Simulation summary

Compound & Symmetry & Functional & Elastic stiffness constant C$_{33}$ [GPa] & Elastic stiffness constant C$_{44}$ [GPa] & Elastic stiffness constant C$_{66}$ [GPa] & observed \\
\hline
geikielite (magnesium titanate) & R$\bar{3}$ & r2SCAN meta-GGA & 283 & 85.7 & 99.8 & - \\
MnSiO3 & P21/c & optB86b-vdW & 234 & 53.2 & 41.2 & - \\
fayalite (iron orthosilicate) & - & r2SCAN meta-GGA & 266 & 44.5 & 26.9 & - \\
magnesium aluminate spinel & Fd$\bar{3}$m & r2SCAN0 & 301 & 162 & 162 & C44 153 GPa (spinel, single crystal) \\
calcium stannate & Pnma & vdW-DF3-opt2 & 242 & 71.2 & 90.7 & - \\
clinopyroxene calcium magnesium metasilicate & - & r2SCAN+rVV10 & 285 & 84.6 & 81.8 & - \\
manganese aluminate spinel & - & vdW-DF-cx & 263 & 91.1 & 91.1 & C44 124.9 GPa (single crystal, Brillouin scattering) \\
Mn3Al2Si3O12 & Ia-3d & SCAN & 308 & 91.9 & 91.9 & C44 95.2 GPa (spessartite, garnet, single crystal, 298 K, 95 mol% spessartite) \\